Calculated properties

We ran DFT (PBEsol) on Mg₆ZnO₇ (space group C2/m) (-0.5% biaxial strain parallel to (100)) and found that its lattice parameter a is 9.913 angstrom, its b-axis length is 2.970 angstrom, its c lattice constant is 8.903 angstrom, its D_calc is 4.115 g/cm^3, its mean distance to the closest neighbouring atom is 2.094 angstrom and its minimum first-shell coordination distance d_min of Zn is 2.121 angstrom.
When LuCo₄B (space group P6/mmm) (spin polarisation off) is calculated with DFT (PBEsol), the lattice parameter a is 4.820 angstrom, the c lattice constant is 6.777 angstrom, the D_calc is 10.27 g/cm^3 and the mean distance to the closest neighbouring atom is 2.212 angstrom. As measured, LuCo4B (CeCo4B type, P6/mmm) has a = 4.94 Å (298 K).
When ordered CoGe₀.₂₅Si₀.₇₅ (space group P2₁) (at 10 gigapascals) is calculated with DFT (PBE), the lattice parameter a is 6.228 angstrom, the b-axis length is 4.417 angstrom, the c lattice constant is 6.264 angstrom, the D_calc is 7.567 g/cm^3 and the mean distance to the closest neighbouring atom is 2.306 angstrom.
We ran DFT (PBEsol) on rutile rhodium dioxide and found that its lattice parameter a is 4.476 angstrom, its c lattice constant is 3.086 angstrom, its D_calc is 7.246 g/cm^3, its mean distance to the closest neighbouring atom is 1.944 angstrom and its shortest interatomic distance involving Rh is 1.944 angstrom. Experimentally, it has a = 4.489, c = 3.09 Å (rutile) and a density of 7.2 g/cm³ (tetragonal, 298 K).
We ran DFT (PBE) on CaTi₄S₈ (space group R-3m) and found that its lattice parameter a is 6.858 angstrom, its c lattice constant is 20.40 angstrom, its D_calc is 2.925 g/cm^3, its mean distance to the closest neighbouring atom is 2.462 angstrom, its minimum first-shell coordination distance d_min of Ca is 2.795 angstrom and its d_max from Ca to its first coordination shell is 2.795 angstrom.
When Ag₃In (space group P-3m1) (+2.4% biaxial strain parallel to (0001)) is calculated with r2SCAN meta-GGA, the lattice parameter a is 3.100 angstrom, the c lattice constant is 9.333 angstrom, the D_calc is 9.371 g/cm^3, the mean distance to the closest neighbouring atom is 2.909 angstrom, the minimum first-shell coordination distance d_min of In is 3.006 angstrom and the d_max from In to its first coordination shell is 3.100 angstrom.
When Sr2HfPbO6 (space group Fm-3m) (at 4.5 GPa) is calculated with r2SCAN meta-GGA, the lattice parameter a is 8.255 angstrom, the D_calc is 7.755 g/cm^3, the mean distance to the closest neighbouring atom is 2.211 angstrom, the minimum first-shell coordination distance d_min of O is 2.024 angstrom, the d_max from O to its first coordination shell is 2.104 angstrom and the relative volume variation is -2.688 %.
We ran DFT (PBEsol) on Ga3PAsSb (space group Imm2) (+0.5% biaxial strain in the (001) plane) and found that its lattice parameter a is 4.077 angstrom, its b-axis length is 4.078 angstrom, its c lattice constant is 17.12 angstrom, its D_calc is 5.096 g/cm^3, its mean distance to the closest neighbouring atom is 2.460 angstrom and its minimum first-shell coordination distance d_min of Ga is 2.411 angstrom.
We ran r2SCAN meta-GGA on ordered Hf₀.₇₅Zr₀.₂₅O₂ (space group P-42m) (-2.25% biaxial strain parallel to (001)) and found that its lattice parameter a is 4.953 angstrom, its c lattice constant is 5.269 angstrom, its D_calc is 9.694 g/cm^3, its mean distance to the closest neighbouring atom is 2.036 angstrom, its minimum first-shell coordination distance d_min of Zr is 2.051 angstrom and its d_max from Zr to its first coordination shell is 2.051 angstrom.
When layered lithium niobite is calculated with DFT (PBE), the lattice parameter a is 2.919 angstrom, the c lattice constant is 10.52 angstrom, the D_calc is 5.640 g/cm^3, the mean distance to the closest neighbouring atom is 2.134 angstrom, the minimum first-shell coordination distance d_min of Li is 2.129 angstrom and the d_max from Li to its first coordination shell is 2.129 angstrom. Experiment gives it a = 2.906, c = 10.447 Å (hexagonal, X-ray powder diffraction).
When TbNiO₃ (space group Pnma) is calculated with PBE+U, the lattice parameter a is 5.610 angstrom, the b-axis length is 7.520 angstrom and the c lattice constant is 5.232 angstrom.
We ran DFT (PBE) on Li₄AgCuSb₂ (space group R3m) and found that its lattice parameter a is 4.596 angstrom, its c lattice constant is 22.53 angstrom, its D_calc is 5.352 g/cm^3 and its mean distance to the closest neighbouring atom is 2.769 angstrom.
We ran PBE+D3(BJ) on NbMo₃S₇Se (space group P3m1) (at 2 gigapascals) and found that its lattice parameter a is 3.182 angstrom, its c lattice constant is 23.58 angstrom, its D_calc is 5.492 g/cm^3, its mean distance to the closest neighbouring atom is 2.418 angstrom, its minimum first-shell coordination distance d_min of Se is 2.518 angstrom and its d_max from Se to its first coordination shell is 2.518 angstrom.
When cubic HfO2 (space group Fm-3m) is calculated with r2SCAN meta-GGA, the lattice parameter a is 5.034 angstrom, the D_calc is 10.96 g/cm^3, the mean distance to the closest neighbouring atom is 2.180 angstrom, the minimum first-shell coordination distance d_min of O is 2.180 angstrom and the d_max from O to its first coordination shell is 2.180 angstrom. In experiments on HfO2 (Fm-3m), a = 5.08 Å (cubic fluorite) and the density is 10.43 g/cm³ (cubic).
When NaCl-type yttrium monoselenide (at 1 gigapascals) is calculated with DFT (PBEsol), the lattice parameter a is 5.671 angstrom, the D_calc is 6.115 g/cm^3, the mean distance to the closest neighbouring atom is 2.835 angstrom, the minimum first-shell coordination distance d_min of Se is 2.835 angstrom, the d_max from Se to its first coordination shell is 2.835 angstrom and the relative volume variation is -1.110 %. In experiments on YSe (Fm-3m) at ambient pressure, a = 5.701 Å (powder X-ray diffraction).
When Cu₂CdGeTe₄ (space group I-42m) (at 4 gigapascals) is calculated with DFT (PBEsol), the lattice parameter a is 6.023 angstrom, the c lattice constant is 11.65 angstrom, the D_calc is 6.465 g/cm^3, the mean distance to the closest neighbouring atom is 2.540 angstrom and the average distance from the Cd site to its 4 nearest neighbors is 2.757 angstrom. Experiment gives Cu2CdGeTe4 (tetragonal, I-42m) at ambient pressure a = 6.114 Å (XRD) and a density of 6.05 g/cm³.